Crystal  Space group  System  Functional  Result  experimental value
ZrPdGe  P-6m2  -  SCAN+rVV10  formation energy per atom -0.97 eV atom⁻¹  -
HfAg  P21/m  -  WC  theoretical VBM–CBM gap 0.00 eV  -
Ni2RhAl  P4/mmm  -  r2SCAN+rVV10  formation energy per atom -0.45 eV atom⁻¹  -
NaZr2PTe2  R-3m  -  LDA  V/N 23.0 Å³/atom  -
B2NP  Pmn21  -  PET-OMat-S (machine-learned potential)  bulk modulus K 224 GPa  -
chalcopyrite ZnGeP2  -  +0.5% biaxial strain in the (110) plane  SevenNet-0 (machine-learned potential)  V/N 20.6 Å³/atom  unstrained ZnGeP2 (I-42d): volume = 20.05 Å³/atom (diffraction)
InB3N4  P-43m  at 6 GPa  GGA-PBEsol  softest optical mode frequency at q = 0 (negative if unstable) 273.2 1/cm; mean κ_lat (T = 300 K) 21.68 W/m·K; κ_l,avg (300 K, no isotope scattering) 21.93 W/m·K  -
Mg8Sr3Er  P-4m2  -  r2SCAN+SOC  magnetic moment per atom 0.23 μ_B/atom  -
Ba4SSe3  R-3m  -  LDA  V/N 33.3 Å³/atom  -
Zr3NiO  Cmcm  +1.5% biaxial strain in the (010) plane  HSE  theoretical VBM–CBM gap 0.00 eV  -
CsAgMgTe2  I-4m2  on the lattice of CsAgCdTe2  r²SCAN  static k value 9.8  -
YZrTi2P2  I4mm  on the lattice of ScZrTi2P2  HSE12s  mean density of states in a window of roughly ±0.2 eV centred on E_F 0.544 states/eV per atom  -